Compound  Space group  experiment  Method  Result
LiC3H2N7·H2O  P-1  -  hybrid DFT (HSE06)  computed lowest direct bandgap 5.75 eV
monoclinic IrSbSe4  C2/m  -  hybrid DFT (HSE06)  computed lowest direct bandgap 0.69 eV; bandgap calculated with spin–orbit coupling (SOC) 0.32 eV
monoclinic Bi2AsS2  C2/m  -  hybrid DFT (HSE06)  computed lowest direct bandgap 0.68 eV
orthorhombic SiS  Pnma  -  hybrid DFT (HSE06)  computed lowest direct bandgap 1.32 eV
orthorhombic GeH3Cl  Cmc2_1  -  hybrid DFT (HSE06)  computed lowest direct bandgap 6.02 eV
cassiterite (SnO2)  -  band gap = 3.6 eV (tetragonal), density = 6.95 g/cm³ (298 K)  hybrid DFT (HSE06)  computed lowest direct bandgap 2.93 eV; density 6.94 g/cm³; signed distance to the hull of all other phases (positive above) -458 meV per atom
Rb2Na2CeO4  C2/m  -  hybrid DFT (HSE06)  computed lowest direct bandgap 3.64 eV; density 4.15 g/cm³; signed distance to the hull of all other phases (positive above) -1 meV per atom
thortveitite-type In2Ge2O7  C2/m  band gap = 4.43 eV  hybrid DFT (HSE06)  computed lowest direct bandgap 3.86 eV
tetragonal PbZrO4  I4_1/a  -  HSEsol  computed lowest direct bandgap 3.25 eV; density 8.56 g/cm³; signed distance to the hull of all other phases (positive above) 46 meV per atom
elpasolite Cs2LiYCl6  Fm-3m  band gap = 7.5 eV (estimate from optical spectroscopy)  hybrid DFT (HSE06)  computed lowest direct bandgap 6.33 eV
tetragonal BaBe2N2  I4/mcm  -  hybrid DFT (HSE06)  computed lowest direct bandgap 2.40 eV
orthorhombic MgSnN2  -  MgSnN2 (alloy, Fm-3m): band gap = 2.3 eV  DFT (r2SCAN)  computed lowest direct bandgap 1.58 eV
NaCl-type BaPo  -  -  hybrid DFT (HSE06)  computed lowest direct bandgap 2.59 eV; bandgap calculated with spin–orbit coupling (SOC) 1.31 eV
trigonal NaLiCdO2  P3m1  -  hybrid DFT (HSE06)  computed lowest direct bandgap 2.44 eV
tetragonal Zn4BeS5  I-4  -  hybrid DFT (HSE06)  computed lowest direct bandgap 3.94 eV
tetragonal Mn3O4  I4_1/amd  -  hybrid DFT (HSE06)  computed lowest direct bandgap 2.81 eV
rhombohedral GdBiO3  R-3  GdBiO3 (fluorite-type cubic, Fm-3m): band gap = 2.25 eV (powder, UV-Vis diffuse reflectance)  hybrid DFT (HSE06)  computed lowest direct bandgap 3.89 eV
monoclinic CaLaCoNbO6  Pc  -  hybrid DFT (HSE06)  computed lowest direct bandgap 4.07 eV; density 5.74 g/cm³; signed distance to the hull of all other phases (positive above) 1 meV per atom
monoclinic Ga2Si2O7  P2_1/c  -  hybrid DFT (HSE06)  computed lowest direct bandgap 5.84 eV
rhombohedral Ga3VO7  R3m  -  hybrid DFT (HSE06)  computed lowest direct bandgap 5.02 eV
orthorhombic InAl4Sb5  Imm2  -  hybrid DFT (HSE06)  computed lowest direct bandgap 1.68 eV
SrCaSn  Pnma  -  hybrid DFT (HSE06)  computed lowest direct bandgap 0.67 eV; bandgap calculated with spin–orbit coupling (SOC) 0.63 eV
rhombohedral Ba3NiO4  R-3c  -  hybrid DFT (HSE06)  computed lowest direct bandgap 3.64 eV; density 6.01 g/cm³; signed distance to the hull of all other phases (positive above) 13 meV per atom
tetragonal Li2ZnSnTe4  I-4  -  hybrid DFT (HSE06)  computed lowest direct bandgap 2.01 eV
Na2O  Fm-3m  -  hybrid DFT (HSE06)  computed lowest direct bandgap 3.50 eV
tetragonal Sr5Br8Cl2  P4/n  -  hybrid DFT (HSE06)  computed lowest direct bandgap 5.71 eV
orthorhombic NaCuS2  Cccm  -  hybrid DFT (HSE06)  computed lowest direct bandgap 1.00 eV
rhombohedral SrHgO2  R-3m  -  hybrid DFT (HSE06)  computed lowest direct bandgap 4.23 eV
rhombohedral MgZrO3  R3c  -  hybrid DFT (HSE06)  computed lowest direct bandgap 6.53 eV; density 4.75 g/cm³; signed distance to the hull of all other phases (positive above) 42 meV per atom
monoclinic Pb5Bi2S8  C2/m  -  hybrid DFT (HSE06)  computed lowest direct bandgap 1.04 eV; bandgap calculated with spin–orbit coupling (SOC) 0.42 eV
tetragonal CuMg2GaS4  I-42m  -  hybrid DFT (HSE06)  computed lowest direct bandgap 2.96 eV
cubic ZnSO4  F-43m  -  hybrid DFT (HSE06)  computed lowest direct bandgap 6.50 eV